Calculated properties

* tetragonal InGa₂PAs₂ (I-4m2): GGA-PBEsol lattice constant a 4.037 Å, lattice constant c 17.29 Å, density 5.126 g/cm³, mean distance to the nearest neighbour 2.451 Å
* tetragonal Hf₂PdH₂ (I4/mmm), (001) in-plane biaxial strain of +1.5%: GGA-PBE lattice constant a 3.254 Å, lattice constant c 12.02 Å, density 12.15 g/cm³, mean distance to the nearest neighbour 2.238 Å, shortest distance from Hf to its first shell of neighbours 2.082 Å, longest distance from Hf to its first shell of neighbours 2.082 Å
* hexagonal Ni₂Ge (P6₃/mmc), at 15 GPa: GGA-PBE lattice constant a 3.944 Å, lattice constant c 4.948 Å, density 9.466 g/cm³, mean distance to the nearest neighbour 2.343 Å, shortest distance from Ge to its first shell of neighbours 2.277 Å, longest distance from Ge to its first shell of neighbours 2.592 Å [expt.: Ni2Ge (B8_1, P63/mmc) at ambient pressure: a = 3.934, c = 5.056 Å]
* tetragonal Er₂NiGa₁₂ (P4/nbm): GGA-PBE lattice constant a 5.994 Å, lattice constant c 15.36 Å
* orthorhombic Ti₃CoPd₂Ge₃ (Amm2), -0.5% uniaxial strain parallel to [100]: GGA-PBE lattice constant a 3.713 Å, lattice constant b 11.48 Å, lattice constant c 6.400 Å, density 7.709 g/cm³, mean distance to the nearest neighbour 2.496 Å, shortest distance from Pd to its first shell of neighbours 2.503 Å
* tetragonal Ba₂FeTaO₆ (P4/mmm), (001) in-plane biaxial strain of +1.5%: GGA-PBE (remark: not the ground state) lattice constant a 4.087 Å, lattice constant c 8.361 Å, density 7.224 g/cm³, mean distance to the nearest neighbour 2.170 Å, shortest distance from Ta to its first shell of neighbours 1.969 Å, longest distance from Ta to its first shell of neighbours 2.043 Å
* hexagonal TaRuN₂ (P-6), at 1.5 GPa: GGA-PBE lattice constant a 5.159 Å, lattice constant c 5.762 Å, density 11.63 g/cm³, mean distance to the nearest neighbour 2.038 Å, shortest distance from Ta to its first shell of neighbours 2.145 Å, longest distance from Ta to its first shell of neighbours 2.170 Å
* monoclinic CoAgCu₂ (C2/m), (001) in-plane biaxial strain of +3%: GGA-PBE lattice constant a 8.926 Å, lattice constant b 2.705 Å, lattice constant c 4.603 Å, density 8.981 g/cm³, mean distance to the nearest neighbour 2.595 Å, shortest distance from Co to its first shell of neighbours 2.586 Å
* CoSb6Te2 (P-62m): LDA lattice constant a 8.233 Å, lattice constant c 3.846 Å, density 7.683 g/cm³, mean distance to the nearest neighbour 2.866 Å, shortest distance from Te to its first shell of neighbours 3.277 Å, longest distance from Te to its first shell of neighbours 3.311 Å
* AlB2-type MgB2 (P6/mmm): GGA-PBE lattice constant a 3.076 Å, lattice constant c 3.518 Å, density 2.646 g/cm³, mean distance to the nearest neighbour 2.017 Å [expt.: a = 3.086, c = 3.524 Å (hexagonal AlB2-type, ceramic, X-ray diffraction), density 2.57 g/cm³]
* brucite MgH2O2 (P-3m1): r²SCAN+rVV10 lattice constant a 3.122 Å, lattice constant c 4.582 Å, density 2.503 g/cm³, mean distance to the nearest neighbour 1.188 Å [expt.: a = 3.147, c = 4.769 Å (brucite), density 2.4 g/cm³ (293 K)]
* hexagonal Er₃Ni₇B₂ (P6₃/mmc): GGA-PBE lattice constant a 5.038 Å, lattice constant c 14.24 Å [expt.: a = 5.06 Å (298 K)]
* orthorhombic Sn₂GeSiO₈ (Pmmm), +1.6% uniaxial strain parallel to [100]: GGA-PBE lattice constant a 3.081 Å, lattice constant b 6.506 Å, lattice constant c 6.515 Å, density 5.928 g/cm³, mean distance to the nearest neighbour 1.936 Å, shortest distance from Si to its first shell of neighbours 1.913 Å
* rhombohedral ScInN₂ (R-3m), (0001) in-plane biaxial strain of -0.75%: GGA-PBEsol lattice constant a 3.227 Å, lattice constant c 15.63 Å, density 6.632 g/cm³, mean distance to the nearest neighbour 2.255 Å, shortest distance from Sc to its first shell of neighbours 2.236 Å, longest distance from Sc to its first shell of neighbours 2.236 Å
* trigonal In₃GaN₄ (P3m1), (0001) in-plane biaxial strain of -0.5%: GGA-PBEsol lattice constant a 3.431 Å, lattice constant c 22.56 Å, density 6.792 g/cm³, mean distance to the nearest neighbour 2.068 Å, shortest distance from Ga to its first shell of neighbours 1.926 Å, longest distance from Ga to its first shell of neighbours 2.059 Å
* tetragonal Hf₄ZrN₅ (I4/mmm), (001) in-plane biaxial strain of +1%: r²SCAN lattice constant a 3.230 Å, lattice constant c 22.57 Å, density 12.35 g/cm³, mean distance to the nearest neighbour 2.244 Å, shortest distance from Hf to its first shell of neighbours 2.230 Å, longest distance from Hf to its first shell of neighbours 2.284 Å